First-principles data

Within r²SCAN, a (001)-oriented Zn$_{8}$PbGe$_{3}$Si$_{4}$P$_{16}$ surface (space group I$\bar{4}$) is found to have a surface energy of 1.0 J/m2.
yttrium germanide (YGe$_{3}$) (space group Cmcm) was studied in PBEsol, where its net spin moment equals 0.0 μB per atom.
BaWTeO$_{5}$F$_{2}$ (space group P2$_{1}$/c) was studied in DD-r2SCANH with spin-orbit coupling, where its calculated E$_{gap}$ equals 5.5 eV.
TiTe4 (space group P4/mcc) was studied in r²SCAN, where its average volume per atom equals 30 Å³ per atom.
Within r2SCAN+rVV10, SnV2O6 (space group P42/mnm) is found to have a net spin moment of 0.2 μB per atom.
lithium calcium copper nitride (LiCa$_{2}$CuN$_{2}$) (space group P4$_{2}$/mnm) was studied in HSE06, where its calculated lowest direct bandgap equals 2.12 eV.
Within r²SCAN, a ($\bar{1}$11)-oriented La$_{12}$Ga$_{20}$O$_{47}$S surface (space group P1) is found to have a surface energy of 1.1 J/m2.
manganese hafnium selenide (Mn$_{2}$HfSe$_{6}$) (space group P$\bar{3}$m1) was studied in r2SCAN+rVV10, where its average volume per atom equals 22 Å³ per atom.
Within r²SCAN, a (210)-oriented antiperovskite Pr$_{3}$InN surface (space group Pm$\bar{3}$m) is found to have a surface energy of 1.2 J/m2.
The (110) surface of LiPd2Al (space group Fm-3m) was studied in r²SCAN, where its surface energy equals 1.3 J/m2.
Within r2SCANh, Mg$_{4}$Ga$_{8}$Sn$_{4}$AsN$_{15}$ (space group Cm) is found to have a calculated E$_{gap}$ of 1.2 eV.
Within r²SCAN, ZnAlSbTe (space group Pmn2$_{1}$) is found to have a compression modulus of 52 GPa.
Measurements on SiO2 (P42/mnm) find an optical gap of 8.75 eV (single crystal, 290 K, optical absorption threshold). SiO$_{2}$ (space group I$\bar{4}$2d) was studied in HSE06, where its calculated lowest direct bandgap equals 7.71 eV.
cesium indium oxide (Cs$_{3}$InO$_{3}$) (space group P2$_{1}$/c) was studied in r²SCAN, where its hydrogenic donor ionization energy E$_{D}$ equals 69.9 meV, its effective donor Bohr radius a$_{D}$ equals 9.8 Å and its static dielectric constant for point-charge screening equals 11.2.
Within RPBE against the same mixture relaxed again, lead oxide (Pb$_{2}$O$_{3}$) (space group P2$_{1}$/c) (compare: mixture) is found to have a RPBE formation energy with respect to the mixture of competing phases of 24 meV/atom.
potassium phosphide (KP) (space group P2$_{1}$2$_{1}$2$_{1}$) was studied in HSE06, where its calculated lowest direct bandgap equals 1.82 eV.